First-principles data

compound	space group	system	functional	remark	result	expt.
CoSbO4	I-4m2	-	SevenNet-l3i5 (machine-learned potential)	-	volume 12.4 Å^3/atom	-
VPt2Si3	Pmc2_1	(001) plane strained biaxially by +2%	r2SCAN meta-GGA	-	distance from Si to its farthest first-shell neighbor 3.035 Å; out-of-plane strain normal to (001) -1.201 %	-
PHF2	P2_12_12_1	-	rev-vdW-DF2	doubtful	mh* (harmonic average over directions) 1.569 m0	-
Sc2Te3	-	sheet, +1% uniaxial strain along the shortest lattice vector	GGA-PBE	-	frequency of the lowest Γ-point optical mode (negative values denote imaginary frequencies) 44.99 1/cm	-
MgSnO2	Pm	-	HSE06@PBE	-	calculated VBM–CBM gap 2.54 eV	-
SnMgSiGeN4	Cm	(001) plane strained biaxially by -1%	PET-OMAD-S (machine-learned potential)	-	volume 12.4 Å^3/atom	-
ordered Sn0.25Ge0.75Te	R-3m	-	GGA-PBE	-	B0 46 GPa	Sn0.25Ge0.75Te (alloy, R3m): bulk modulus 34 GPa (resonant ultrasound spectroscopy at room temperature)
Zr2SiGeO8	Pmmm	-	r2SCAN meta-GGA	-	mh* (harmonic average over directions) 2.446 m0	-
C15 CaAl2	Fd-3m	-	PBE+D4	-	mean density of states in a window of roughly ±0.2 eV centred on EF 0.447 states/eV per atom	-
ordered Zr0.5Hf0.5N	P4/mmm	with the lattice vectors of ZrTiN2	GGA-PBE	-	single-crystal elastic constant C13 148.4 GPa; single-crystal elastic constant C33 803.9 GPa; single-crystal elastic constant C44 127.0 GPa; ν_VRH 0.277; longitudinal sound speed in the polycrystalline material 7.353 km s⁻¹; transverse elastic wave velocity in the polycrystal 4.084 km s⁻¹	-
MgCdZn2Se4	Pm	-	GGA-PBEsol	-	volume 24.7 Å^3/atom	-
SbAlP2	Cm	-	HSE06@PBE	-	calculated lowest direct bandgap 1.140 eV	-
KLaO2	R-3m	-	GGA-PBEsol	doubtful	mh* (harmonic average over directions) 1.341 m0	-
ordered Hf0.5Ti0.5Ge	P2_1/m	-	SevenNet-l3i5 (machine-learned potential)	-	B0 129 GPa	-
spinel Ge3N4	-	-	revTPSS	-	CBM effective mass 0.17 m0	-
Sr2SnS4	Ama2	+2% [100] uniaxial strain, lateral dimensions fixed	GGA-PBEsol	-	CBM effective mass 0.39 m0	-
LaNiAl3	I4mm	-	PET-OMat-S (machine-learned potential)	-	B0 82 GPa	-
LaLuAl2O6	Imm2	-1.5% biaxial strain in the (100) plane	MACE-MPA-0 (machine-learned potential)	-	total energy per atom referenced to zero strain 6.377 meV atom⁻¹; average in-plane stress (tensile positive) -6.514 GPa	-
Ru5Pt3	P-6m2	(0001) plane strained biaxially by +2.4%	SCAN	-	mean density of states in a window of roughly ±0.2 eV centred on EF 1.118 states/eV per atom	-
Hf2ZrS4Se2	-	sheet, +0.8% uniaxial strain along the shortest lattice vector	HSE06@PBE	-	ionization potential (IP) 6.57 eV	-
CoCuAl2	P4/mmm	at 8 GPa	GGA-PBE	-	volume 11.9 Å^3/atom	-
Co7PtPd6	P4/mmm	at 16 GPa	r2SCAN meta-GGA	-	mean density of states in a window of roughly ±0.4 eV centred on EF 0.821 states/eV per atom; spin polarisation of the electronic states near the Fermi level -69.74 %; max. atomic spin moment ms 2.041 μB	-
Cd2ZnTe3	I-4m2	(001) plane strained biaxially by -1%	Stillinger-Weber (force field)	-	volume 31.7 Å^3/atom	-
Ga4TeSeS2	P3m1	-	GW (G0W0 from PBE)	-	calculated lowest direct bandgap 1.248 eV	-
ordered In0.75Al0.25P	Pmmm	-	GGA-PBE	-	calculated VBM–CBM gap 0.00 eV	In0.75Al0.25P (alloy, P63mc): band gap 2.05 eV (nanostructure, 300 K, cathodoluminescence)
Cu2Hg2N	P4/mmm	-	GGA-PBE	-	volume 17.8 Å^3/atom	-
SnO2	P6222	-	GGA-PBE	-	formation energy from the elements -1.23 eV atom⁻¹	SnO2 (tetragonal, P42/mnm): formation enthalpy -581 kJ/mol (293 K)
MnP-type NiSi	-	(001) plane strained biaxially by +2%	GGA-PBEsol	-	mean density of states in a window of roughly ±0.2 eV centred on EF 0.263 states/eV per atom	-
WReSe4	P-6m2	-	rev-vdW-DF2	-	volume 20.4 Å^3/atom	-
Ga2AlN3	P3m1	+2% biaxial strain in the (0001) plane	PET-MAD-S 1.6 (machine-learned potential)	-	total energy per atom referenced to zero strain 12.53 meV atom⁻¹; average in-plane stress (tensile positive) 8.785 GPa	-
Ni6CSi2	P-62m	-	RPBE	-	mean density of states in a window of roughly ±0.2 eV centred on EF 0.290 states/eV per atom	-
Ba3ZnCrO6	R-3c	-	PBE+U	-	max. atomic spin moment ms 2.040 μB	-